DFT results

AgPbSeF [Cmme] was studied in HSE06, where its theoretical E<sub>g</sub>^dir equals 2.12 eV.

Within HSE06, triclinic Cs<sub>2</sub>HgSn [No. 1] is found to have a theoretical E<sub>g</sub>^dir of 0.78 eV.

Within HSEsol, rhombohedral AcNaS<sub>2</sub> [No. 166] is found to have a theoretical E<sub>g</sub>^dir of 3.92 eV, a density of 4.88 g/cm^3 and a decomposition energy (negative if stable) of 6 meV/atom.

Within r2SCANh, Li4Ba3Ti2N6 [C2/m] is found to have a theoretical E<sub>g</sub>^dir of 2.24 eV, a density of 4.65 g/cm^3 and a decomposition energy (negative if stable) of 27 meV/atom.

Na2C2O5 [Imm2] was studied in HSE06, where its theoretical E<sub>g</sub>^dir equals 6.96 eV, its density equals 2.17 g/cm^3 and its decomposition energy (negative if stable) equals 7 meV/atom.

Within HSE06, marcasite-type RuAs2 [Pnnm] is found to have a theoretical E<sub>g</sub>^dir of 1.55 eV.

CoWOF6 [Imm2] was studied in PBE, where its theoretical E<sub>g</sub>^dir equals 0.75 eV.

Within r2SCAN+U, orthorhombic F<sub>6</sub>K<sub>2</sub>NaTi [No. 71] is found to have a theoretical E<sub>g</sub>^dir of 1.97 eV.

Within HSE06, trigonal BaI<sub>6</sub>KLa [No. 163] is found to have a theoretical E<sub>g</sub>^dir of 4.40 eV.

arsenopyrite AsFeS was studied in HSE06, where its theoretical E<sub>g</sub>^dir equals 1.65 eV. Experimentally, it has a band gap of 0.78 eV.

Within PBE, TiO2 [Pnma] is found to have a theoretical E<sub>g</sub>^dir of 3.15 eV. In the lab, TiO2 (anatase, I41/amd) shows a smallest direct gap of 3.98 eV (experiment quoted from earlier work).

Within HSE06, tetragonal AlCsI<sub>4</sub> [No. 88] is found to have a theoretical E<sub>g</sub>^dir of 4.21 eV.

orthorhombic KNbSe<sub>3</sub> [No. 36] was studied in HSE06, where its theoretical E<sub>g</sub>^dir equals 0.19 eV.

tetragonal AuF<sub>4</sub>Rb [No. 140] was studied in HSEsol, where its theoretical E<sub>g</sub>^dir equals 4.90 eV, its density equals 5.27 g/cm^3 and its decomposition energy (negative if stable) equals -120 meV/atom. Experimentally, AuF4Rb (I4/mcm) has a density of 5.25 g/cm³ (KBrF4 type, powder, X-ray density).

monoclinic F<sub>5</sub>Li<sub>2</sub>Mn [No. 15] was studied in HSE06, where its theoretical E<sub>g</sub>^dir equals 4.25 eV.

Within PBE, monoclinic Li<sub>2</sub>O<sub>3</sub>Ti [No. 12] is found to have a theoretical E<sub>g</sub>^dir of 3.12 eV.